1. intermetallic Mo3IrPt2 (P2/m), (1 0 0) surface plane, 4.9-Å-thick slab: v2-sregTM work function Φ 5.2 eV
2. intermetallic Ti2Pt3 (Cmcm), (0 1 0) surface plane, 7.1-Å-thick slab: DFT-PBEsol work function Φ 4.6 eV
3. Sc5As4Se (Immm), (0 1 0) surface plane, 10.8-Å-thick slab: rev-vdW-DF2 work function Φ 4.1 eV
4. intermetallic Pt3Ni (I4/mmm), (1 0 0) surface plane, 7.7-Å-thick slab: DFT-r2SCAN (remark: doubtful) work function Φ 5.5 eV
5. intermetallic ScGa (Cmcm), (1 0 0) surface plane, 15.8-Å-thick slab: DFT-HSE06 work function Φ 3.8 eV
6. Sr3RhIn3Sn2 (P-62m), (10-10) surface, 6.7 Å film: DFT-PBEsol work function Φ 3.4 eV
7. intermetallic MoCu (P4/mmm), (1 1 0) surface plane, 3.6-Å-thick slab: DFT-PBEsol work function Φ 4.4 eV
8. intermetallic PdAuAg, (100) thin film, approximately 9 Å thick, indexed in the ordered unit cell, with Cd on the outermost Ag sites: DFT-r2SCAN work function Φ 4.7 eV
9. Ca5Ga (P4/mmm), (110) surface, 10.6 Å film: r²SCAN+D4 work function Φ 2.9 eV
10. tungsten titanium molybdenum carbide (WTi3Mo2C6) (C2/m), (1 0 0) surface plane, 4.6-Å-thick slab: DFT-HSE06 work function Φ 4.1 eV
11. intermetallic HfNbAg (P4/nmm), (1 0 0) surface plane, 8.5-Å-thick slab: DFT-HSE06 work function Φ 3.6 eV
12. Y2C electride (R-3m), (11-20) surface plane, 10.7-Å-thick slab: r²SCAN+SOC work function Φ 2.8 eV; vs experimental value: Y2C (R-3m): work function 2.9 eV (polycrystal, photoelectron spectroscopy)
13. WCu4Al3, (110) film, about 8 Å thick, with Ta for the outermost Al: DFT-PBEsol work function Φ 4.3 eV
14. intermetallic AuAg (P-6m2), (11-20) surface plane, 7.1-Å-thick slab: DFT-r2SCAN work function Φ 4.7 eV
15. V5Pd (C2/m), (100) surface, 13.3 Å film: r²SCAN+D3(BJ) work function Φ 4.0 eV
16. Y4Ru3Ni (I4/mmm), (100) surface, 7.1 Å film: HISS work function Φ 3.8 eV